{"compound": "Hf2TiTaN4", "space_group": "P2/m", "system": "on the lattice of Hf2TiVN4", "method": "PBE", "D(E) averaged from about 0.2 eV below to about 0.2 eV above EF [states/eV per atom]": 0.371}
{"compound": "TiV₂NbO₈", "space_group": "No. 12", "method": "PBEsol", "magnetic moment per atom [Bohr magnetons per atom]": 0.2}
{"compound": "Al3PAsSb", "space_group": "Imm2", "method": "PET-OMAD-S+D3(BJ) (machine-learned potential)", "Debye temperature (elastic) [K]": 348.3}
{"compound": "Al₅PAs₃Sb", "space_group": "No. 8", "method": "GFN1-xTB (tight binding)", "compression modulus [GPa]": 69}
{"compound": "ordered Mg₀.₂₅Zn₀.₇₅Te", "space_group": "No. 6", "method": "MACE-MPA-0 (machine-learned potential)", "heat of formation [eV atom⁻¹]": -0.6}
{"compound": "WMoS2Se2", "space_group": "P3m1", "system": "-1% biaxial strain in the (0001) plane", "method": "optB88-vdW", "electron band mass [mₑ]": 0.49}
{"compound": "InScAlN₃", "space_group": "No. 156", "method": "PET-OMat-S (machine-learned potential)", "remark": "without LO-TO splitting", "highest optical phonon frequency at Γ [1/cm]": 748}
{"compound": "Au4C3", "space_group": "R-3m", "method": "PET-MAD-S 1.6 (machine-learned potential)", "remark": "doubtful: it relaxed to a cell whose proportions differ from the given one's by over 8%", "atomic volume [A^3/atom]": 16}
{"compound": "NaCl-type YSb", "system": "P = 1.5 GPa", "method": "PBEsol", "atomic volume [A^3/atom]": 28, "expt.": "YSb (Fm-3m) at ambient pressure: volume = 29.28 Å³/atom (diffraction)"}
{"compound": "Sc4Al3N7", "space_group": "R3m", "method": "r2SCAN0", "theoretical energy band gap [eV]": 2.3}
{"compound": "AgInB₂C₂", "space_group": "No. 164", "method": "PBEsol", "D_calc [g/cc]": 6.776, "mean nearest-neighbour (NN) spacing [Å]": 1.995, "unit cell dimension a [Å]": 2.810, "lattice parameter c [Å]": 9.618, "⟨dNN⟩ (Ag site, 12-fold coordination) [Å]": 2.679}
{"compound": "NbSn₂S₃Se₃", "space_group": "No. 156", "method": "PBE+D3(BJ)", "heat of formation [eV atom⁻¹]": -0.6}
{"compound": "Ti3Ni3GeSi2", "space_group": "P-62m", "method": "MACE-MPA-0 (machine-learned potential)", "compression modulus [GPa]": 149}
{"compound": "ordered Na₀.₇₅Rb₀.₂₅F", "space_group": "No. 65", "method": "PBE+D3", "atomic volume [A^3/atom]": 15}
{"compound": "Ge2SSe", "space_group": "P21/m", "system": "+4.5% shear strain between [100] and [010]", "method": "HSE06@PBE", "theoretical direct band gap [eV]": 1.621, "expt.": "unstrained Ge2SSe (alloy, Pnma): smallest direct gap = 1.38 eV (polarised absorption and photoreflectance)"}
{"compound": "CoPtPdZn", "space_group": "No. 25", "system": "(100) plane strained biaxially by +2%", "method": "PBE", "atomic volume [A^3/atom]": 14}